DFT results

PBE predicts that orthorhombic Al2 As2 In1 P1 (Imm2, orthorhombic) (+2.4% biaxial strain in the (010) plane, other dimensions held) (remark: doubtful) has an ε_s of 13.7. LDA+SOC gives orthorhombic As3 Ga4 P1 (Amm2, orthorhombic) (on the lattice of Al4PAs3) a calculated minimum direct energy gap of 0.442 eV. In the lab, As3 Ga4 P1 (alloy, F-43m) shows a band gap of 1.72 eV (film, photoluminescence).